First-principles data

r2SCAN+rVV10 gives GdAg16Cd7InSn7Te16Se16 [Cmm2] a volume of 30 Å³ per atom.
In the lab, Cu3GeS4 (C2/c) shows a volume of 28.57 Å³/atom (296 K, diffraction). r2SCAN gives Cu3GeS4 [I-42m, no. 121] a volume of 18 Å³ per atom.
r2SCAN gives Sc2Zr3N4 [R-3m, no. 166] a volume of 13 Å³ per atom.
HSE06 gives Zn6Ti13O32 [R3] a volume of 12 Å³ per atom.
HSE06 predicts that NaAgGeF6 [P321, no. 150] has a volume of 15 Å³ per atom.
r2SCAN+rVV10 predicts that Ca20PbHgSn6As6Se18 [P-3m1, no. 164] has a volume of 26 Å³ per atom.
r2SCAN predicts that Bi3Ti3O11 [Pn-3, no. 201] has a volume of 12 Å³ per atom.
r2SCAN predicts that ScNbGa [P4/nmm, no. 129] has a volume of 19 Å³ per atom.